Crystal	Symmetry	System	Theory	Remark	Result	measured
NaLiTaVO6	R3	-	PET-MAD-S 1.6 (machine-learned potential)	-	GH 45.15 GPa; Hill-averaged Young's modulus 120.5 GPa; single-crystal elastic constant C11 213.7 GPa; single-crystal elastic constant C12 82.22 GPa; single-crystal elastic constant C13 70.64 GPa; single-crystal elastic constant C33 217.8 GPa	-
rocksalt gallium nitride(001) surface	-	6.3 Å thick film	PBE	-	WF 4.65 eV	GaN (P63mc): work function 4.1 eV
monoclinic silica	C2, no. 5	-	LDA	-	calculated largest Eg near the Fermi energy 5.567 eV; calculated gap between the highest occupied and lowest unoccupied levels 5.567 eV	SiO2 (quartz, P3121): band gap 9.0 eV (approximate)
orthorhombic In3Al2Sb5	Imm2, no. 44	-	r²SCAN	doubtful: it includes the strain energy of another functional's geometry	formation energy per atom -0.24 eV per atom	-
monoclinic W2MoN3(010) surface	Cm, no. 8	7.2 Å thick film	PBE	-	calculated Eg 0.00 eV	-
monoclinic In2GaAs3(010) surface	Cc, no. 9	6.3 Å thick film	r²SCAN	-	calculated direct band gap 0.972 eV	-
hexagonal magnesium tin nitride(11-20) surface	P-6m2, no. 187	7.5 Å thick film	WC	doubtful: the gap is so narrow that the bands may be crossed or inverted	calculated direct band gap 0.409 eV	bulk MgSnN2 (alloy, Fm-3m): band gap 2.3 eV
Ga2Al2As3Sb	R3m	(11-20) surface, 4.2 Å film	LDA	-	EA 3.80 eV	-
orthorhombic yttrium tantalate	Cmmm, no. 65	-	PBE	-	a 6.954 angstrom; b lattice parameter 7.192 angstrom; unit cell dimension c 3.238 angstrom; ρ 6.847 g cm⁻³; average nearest-neighbor distance ⟨dNN⟩ 2.039 angstrom; mean Ta–neighbor distance (6 nearest neighbors) 2.030 angstrom	YTaO4 (phase not stated): density 7.5 g/cm³ (Nb-activated phosphor)
trigonal SnSi2Ge3	P3m1, no. 156	neutral O interstitial (O_i), 24-atom simulation cell	LDA	-	mean density of states in a window of roughly ±0.4 eV centred on EF 0.078 states/eV per atom	-
Mg2CdZnO4	R3m	-	PBE	-	orientationally averaged effective hole mass (harmonic average) 1.173 m_e; GH 70.61 GPa; Hill-averaged Young's modulus 182.5 GPa; single-crystal elastic constant C11 247.8 GPa; single-crystal elastic constant C12 97.75 GPa	-
In2GaAlSb4	Cm	(010) surface, 4.5 Å film	PW91	-	ionization energy 4.80 eV	-
tetragonal ScAlN2(110) surface	P4/mmm, no. 123	6.4 Å thick film	SCAN	-	EA 2.06 eV	-
cubic spinel cadmium indate	-	-	PBEsol	-	formation energy per atom -1.63 eV per atom	-
Ge2AsP	-	Si replacing As (SiAs) (site 3 of 3) in a sheet, doped with 11.1% silicon	r²SCAN	doubtful	EA 4.91 eV	-
monoclinic MgCu5S6	Cm, no. 8	-	PBEsol+D3(BJ)	-	mean density of states in a window of roughly ±0.4 eV centred on EF 0.746 states/eV per atom	-
monoclinic zinc aluminum selenide	C2, no. 5	-	r²SCAN	-	electron band mass 0.21 m_e	-
SnSi3S8	C2	-	PET-OMAD-S (machine-learned potential)	-	atomic volume 23.4 Å^3/atom	-
SrMgO2	Pnma	(001) surface, 11.4 Å film	PBE	-	average nearest-neighbor distance ⟨dNN⟩ 2.101 angstrom; film thickness t from the outermost nuclear positions 9.811 angstrom; minimum interatomic distance 1.885 angstrom	-
cubic strontium magnesium tungstate	Fm-3m, no. 225	-	PBE	-	atomic volume 12.8 Å^3/atom	-
triclinic Li2NiW2O8	P-1, no. 2	neutral O vacancy (VO) (next to 2 Li, 1 Ni and 1 W), 26-atom supercell, referenced to the pure elements	MS2	doubtful: it includes the strain energy of another functional's geometry	defect formation energy 5.38 eV	-
trigonal In3GaAl2P6	P3m1, no. 156	neutral In vacancy (VIn) (site 1 of 3), 36-atom simulation cell	PBE	doubtful	total spin magnetic moment of the cell 0.000 μB; maximum atom-resolved spin moment 0.000 μB	-
trigonal GeBi3SbTe7	P3m1, no. 156	neutral antisite Sb on the Bi sublattice (SbBi) (site 3 of 3), 36-atom supercell, referenced to the pure elements	rev-vdW-DF2	-	defect formation energy 0.24 eV	-
hexagonal sodium bismuthide(0001) surface	P63/mmc, no. 194	4.8 Å thick film	r²SCAN	-	surface energy σ 0.29 J/m²	-